Calculated properties

At the DFT (LDA) level, TiN (titanium(III) nitride) in No. 225 (on the lattice of HfN) shows an elastic tensor component C44 of 140.8 GPa, a Poisson's ratio (Voigt–Reuss–Hill average) of 0.139, a polycrystalline longitudinal sound velocity of 7.614 km/s, a transverse sound velocity vt of the polycrystalline aggregate of 4.929 km/s and a Debye temperature from elastic constants of 721.2 K. Measurements on unstrained TiN (B1, Fm-3m) find a Debye temperature of 636 K (calorimetric, computed per mole of metal atoms only, low-temperature specific heat). Measurements on unstrained TiN (Fm-3m) find a Poisson's ratio of 0.222 (ceramic, hot isostatically pressed at 180 MPa, about 99.3% dense, vibrating discs), a longitudinal speed of sound of 9.4 km/s (Brillouin scattering) and a transverse speed of sound of 5.72 km/s (Brillouin scattering). Measurements on unstrained TiN (cubic, Fm-3m) find a C44 of 163 GPa.

At the DFT-PBEsol level, C2HfSi in No. 115 shows an elastic tensor component C44 of 18.42 GPa, a Poisson's ratio (Voigt–Reuss–Hill average) of 0.400, a polycrystalline longitudinal sound velocity of 5.531 km/s, a transverse sound velocity vt of the polycrystalline aggregate of 2.256 km/s and a Debye temperature from elastic constants of 323.9 K.

According to PET-OMAD-S (machine-learned potential), TlSe-type thallium indium telluride has an elastic tensor component C44 of 13.47 GPa, a Poisson's ratio (Voigt–Reuss–Hill average) of 0.269, a polycrystalline longitudinal sound velocity of 2.327 km/s, a transverse sound velocity vt of the polycrystalline aggregate of 1.307 km/s and a Debye temperature from elastic constants of 137.1 K. In experiments on it, the Debye temperature is 148 K (TlSe type).

According to PET-MAD-S 1.6 (machine-learned potential), C2MoTa3 in No. 156 has an elastic tensor component C44 of 80.50 GPa, a Poisson's ratio (Voigt–Reuss–Hill average) of 0.305, a polycrystalline longitudinal sound velocity of 5.353 km/s, a transverse sound velocity vt of the polycrystalline aggregate of 2.837 km/s and a Debye temperature from elastic constants of 396.8 K.

According to DFT (LDA), BInP2 in No. 115 has an elastic tensor component C44 of 72.65 GPa, a Poisson's ratio (Voigt–Reuss–Hill average) of 0.271, a theoretical Vickers hardness (Hv, empirical model) of 8.715 GPa, a polycrystalline longitudinal sound velocity of 6.350 km/s, a transverse sound velocity vt of the polycrystalline aggregate of 3.559 km/s and a Debye temperature from elastic constants of 457.8 K.

According to PET-OMAD-S (machine-learned potential), RhAl in P63/mmc has an elastic tensor component C44 of 69.70 GPa, a Poisson's ratio (Voigt–Reuss–Hill average) of 0.334, a polycrystalline longitudinal sound velocity of 5.725 km/s, a transverse sound velocity vt of the polycrystalline aggregate of 2.857 km/s and a Debye temperature from elastic constants of 397.6 K.

At the DFT-PBEsol level, rock-salt scandium monoantimonide (at 1.5 GPa) shows an elastic tensor component C44 of 22.71 GPa, a Poisson's ratio (Voigt–Reuss–Hill average) of 0.287, a polycrystalline longitudinal sound velocity of 4.741 km/s, a transverse sound velocity vt of the polycrystalline aggregate of 2.590 km/s and a Debye temperature from elastic constants of 298.1 K.

At the PET-OMat-S (machine-learned potential) level, V3S2 in R32 shows an elastic tensor component C44 of 65.96 GPa, a Poisson's ratio (Voigt–Reuss–Hill average) of 0.340, a polycrystalline longitudinal sound velocity of 6.340 km/s, a transverse sound velocity vt of the polycrystalline aggregate of 3.122 km/s and a Debye temperature from elastic constants of 429.1 K.

According to PET-MAD-S 1.6 (machine-learned potential), CN2Ta2Ti in No. 187 has an elastic tensor component C44 of 120.7 GPa, a Poisson's ratio (Voigt–Reuss–Hill average) of 0.231, a polycrystalline longitudinal sound velocity of 6.372 km/s, a transverse sound velocity vt of the polycrystalline aggregate of 3.768 km/s and a Debye temperature from elastic constants of 565.7 K.

At the PET-OMAD-S (machine-learned potential) level, HfTaCN in P4/mmm shows an elastic tensor component C44 of 100.6 GPa, a Poisson's ratio (Voigt–Reuss–Hill average) of 0.264, a polycrystalline longitudinal sound velocity of 5.763 km/s, a transverse sound velocity vt of the polycrystalline aggregate of 3.263 km/s and a Debye temperature from elastic constants of 483.1 K.

According to DFT (LDA), beta-brass (CuZn) has an elastic tensor component C44 of 104.4 GPa, an intraband plasma frequency ωp (isotropic average) of 9.941 eV, an orientation-averaged ρλ product of 6.893 10⁻¹⁶ Ω m² and a Poisson's ratio (Voigt–Reuss–Hill average) of 0.382. In the lab, it shows a C44 of 82.4 GPa (298 K, adiabatic) and a Poisson's ratio of 0.356 (298 K, adiabatic, Hill average of single-crystal elastic constants, ultrasonic).

According to DFT-PBEsol, B2 HfRu in No. 221 has an elastic tensor component C44 of 85.51 GPa, a Poisson's ratio (Voigt–Reuss–Hill average) of 0.291, a polycrystalline longitudinal sound velocity of 5.024 km/s, a transverse sound velocity vt of the polycrystalline aggregate of 2.726 km/s and a Debye temperature from elastic constants of 356.2 K.

At the DFT-PBEsol level, Ti3Al (trititanium aluminide) in No. 194 (at 4.5 GPa) shows an elastic tensor component C44 of 62.94 GPa, a Poisson's ratio (Voigt–Reuss–Hill average) of 0.297, a polycrystalline longitudinal sound velocity of 7.023 km/s, a transverse sound velocity vt of the polycrystalline aggregate of 3.776 km/s and a Debye temperature from elastic constants of 502.9 K. In experiments on Ti3Al (P63/mmc) at ambient pressure, the C44 is 64.1 GPa (single crystal, rectangular parallelepiped resonance), the Poisson's ratio is 0.31 (polycrystal, 298 K) and the Debye temperature is 495 K (polycrystal, calorimetric, specific heat).

According to MACE-MPA-0 (machine-learned potential), TaW2 in No. 139 has an elastic tensor component C44 of 106.4 GPa, a Poisson's ratio (Voigt–Reuss–Hill average) of 0.330, a polycrystalline longitudinal sound velocity of 5.207 km/s, a transverse sound velocity vt of the polycrystalline aggregate of 2.623 km/s and a Debye temperature from elastic constants of 342.6 K.

At the PET-OMAD-S (machine-learned potential) level, HfPd2Si2 in I4/mmm (remark: doubtful: the cell is unstable against strain in DFT) shows an elastic tensor component C44 of 72.95 GPa, a Poisson's ratio (Voigt–Reuss–Hill average) of 0.351, a polycrystalline longitudinal sound velocity of 5.105 km/s, a transverse sound velocity vt of the polycrystalline aggregate of 2.449 km/s and a Debye temperature from elastic constants of 330.0 K.

At the PET-MAD-S 1.6 (machine-learned potential) level, InN3ScY in No. 156 shows an elastic tensor component C44 of 88.01 GPa, a Poisson's ratio (Voigt–Reuss–Hill average) of 0.247, a polycrystalline longitudinal sound velocity of 7.072 km/s, a transverse sound velocity vt of the polycrystalline aggregate of 4.100 km/s and a Debye temperature from elastic constants of 578.9 K.

According to PET-OMAD-S (machine-learned potential), AgRuTa2 in No. 139 has an elastic tensor component C44 of 101.5 GPa and a Poisson's ratio (Voigt–Reuss–Hill average) of 0.406.

At the PET-OMAD-S (machine-learned potential) level, chalcopyrite silver gallium ditelluride shows an elastic tensor component C44 of 23.33 GPa, a Poisson's ratio (Voigt–Reuss–Hill average) of 0.332, a polycrystalline longitudinal sound velocity of 3.397 km/s, a transverse sound velocity vt of the polycrystalline aggregate of 1.702 km/s and a Debye temperature from elastic constants of 182.9 K. As measured, it has a longitudinal speed of sound of 2.99 km/s and a Debye temperature of 212 K (chalcopyrite).

At the MACE-MPA-0 (machine-learned potential) level, C2VW in No. 160 shows an elastic tensor component C44 of 27.40 GPa, a Poisson's ratio (Voigt–Reuss–Hill average) of 0.424, a polycrystalline longitudinal sound velocity of 5.096 km/s, a transverse sound velocity vt of the polycrystalline aggregate of 1.852 km/s and a Debye temperature from elastic constants of 275.4 K.

According to PET-OMAD-S (machine-learned potential), NiRuSi2Ti in No. 119 has an elastic tensor component C44 of 60.53 GPa, a Poisson's ratio (Voigt–Reuss–Hill average) of 0.348, a polycrystalline longitudinal sound velocity of 6.413 km/s, a transverse sound velocity vt of the polycrystalline aggregate of 3.096 km/s and a Debye temperature from elastic constants of 432.9 K.

At the DFT-PBEsol level, zinc-blende cadmium(II) telluride shows an elastic tensor component C44 of 19.66 GPa, a Poisson's ratio (Voigt–Reuss–Hill average) of 0.348, a polycrystalline longitudinal sound velocity of 3.213 km/s, a transverse sound velocity vt of the polycrystalline aggregate of 1.552 km/s and a Debye temperature from elastic constants of 160.0 K. Measurements on CdTe (F-43m) find a C44 of 19.5 GPa, a Poisson's ratio of 0.41 (zincblende), a longitudinal speed of sound of 3.35 km/s (zincblende), a transverse speed of sound of 1.7 km/s (zincblende, 300 K) and a Debye temperature of 162 K.

According to DFT-PBEsol, Rh3Ti in No. 221 has an elastic tensor component C44 of 191.6 GPa, a Poisson's ratio (Voigt–Reuss–Hill average) of 0.262, a polycrystalline longitudinal sound velocity of 6.510 km/s, a transverse sound velocity vt of the polycrystalline aggregate of 3.700 km/s and a Debye temperature from elastic constants of 511.7 K. When Rh3Ti (Pm-3m) is measured, the Debye temperature is 526 K (calorimetric).

According to DFT-PBEsol, Al2HgS4 in No. 82 has an elastic tensor component C44 of 32.58 GPa, a highest zone-center phonon frequency of the computed cell of 450.2 cm⁻¹, a Poisson's ratio (Voigt–Reuss–Hill average) of 0.268, a polycrystalline longitudinal sound velocity of 4.155 km/s, a transverse sound velocity vt of the polycrystalline aggregate of 2.341 km/s and a Debye temperature from elastic constants of 276.2 K.

At the PET-OMAD-S (machine-learned potential) level, GaN4ScY2 in No. 166 shows an elastic tensor component C44 of 73.83 GPa, a Poisson's ratio (Voigt–Reuss–Hill average) of 0.324, a polycrystalline longitudinal sound velocity of 6.830 km/s, a transverse sound velocity vt of the polycrystalline aggregate of 3.483 km/s and a Debye temperature from elastic constants of 504.2 K.

According to PET-OMAD-S (machine-learned potential), AsBaLi in No. 194 has an elastic tensor component C44 of 29.15 GPa, a Poisson's ratio (Voigt–Reuss–Hill average) of 0.213, a polycrystalline longitudinal sound velocity of 3.937 km/s, a transverse sound velocity vt of the polycrystalline aggregate of 2.378 km/s and a Debye temperature from elastic constants of 262.7 K.

According to DFT-PBEsol, fcc technetium has an elastic tensor component C44 of 187.8 GPa, an intraband plasma frequency ωp (isotropic average) of 10.63 eV, an orientation-averaged ρλ product of 3.435 10⁻¹⁶ Ω m², a Poisson's ratio (Voigt–Reuss–Hill average) of 0.298, a polycrystalline longitudinal sound velocity of 6.756 km/s and a transverse sound velocity vt of the polycrystalline aggregate of 3.622 km/s. When Tc (hcp, P63/mmc) is measured, the Poisson's ratio is 0.31, the longitudinal speed of sound is 6220 m/s (polycrystal, 298 K) and the transverse speed of sound is 3270 m/s, or 3.27 km/s (polycrystal, 298 K).

At the EAM (force field) level, NiPd in No. 141 shows an elastic tensor component C44 of 70.45 GPa and a Poisson's ratio (Voigt–Reuss–Hill average) of 0.367.

According to PET-OMat-S (machine-learned potential), N4Nb2TaTi in No. 99 has an elastic tensor component C44 of 68.71 GPa, a Poisson's ratio (Voigt–Reuss–Hill average) of 0.321, a polycrystalline longitudinal sound velocity of 6.973 km/s, a transverse sound velocity vt of the polycrystalline aggregate of 3.580 km/s and a Debye temperature from elastic constants of 542.1 K.

At the DFT-PBEsol level, GeNiTi half-Heusler shows an elastic tensor component C44 of 99.94 GPa, a Poisson's ratio (Voigt–Reuss–Hill average) of 0.262, a polycrystalline longitudinal sound velocity of 6.421 km/s, a transverse sound velocity vt of the polycrystalline aggregate of 3.645 km/s and a Debye temperature from elastic constants of 493.9 K.

At the PET-OMAD-S (machine-learned potential) level, Pb2MgS3 in P-3m1 shows an elastic tensor component C44 of 50.98 GPa, a Poisson's ratio (Voigt–Reuss–Hill average) of 0.238, a polycrystalline longitudinal sound velocity of 4.136 km/s, a transverse sound velocity vt of the polycrystalline aggregate of 2.425 km/s and a Debye temperature from elastic constants of 282.1 K.

According to DFT-PBEsol, 2H-silver cobaltite has an elastic tensor component C44 of 22.59 GPa and a Poisson's ratio (Voigt–Reuss–Hill average) of 0.361.

According to PET-OMat-S (machine-learned potential), AlAs2Ga2Sb in No. 119 has an elastic tensor component C44 of 43.79 GPa, a Poisson's ratio (Voigt–Reuss–Hill average) of 0.247, a theoretical Vickers hardness (Hv, empirical model) of 5.122 GPa, a polycrystalline longitudinal sound velocity of 4.628 km/s, a transverse sound velocity vt of the polycrystalline aggregate of 2.681 km/s and a Debye temperature from elastic constants of 300.2 K.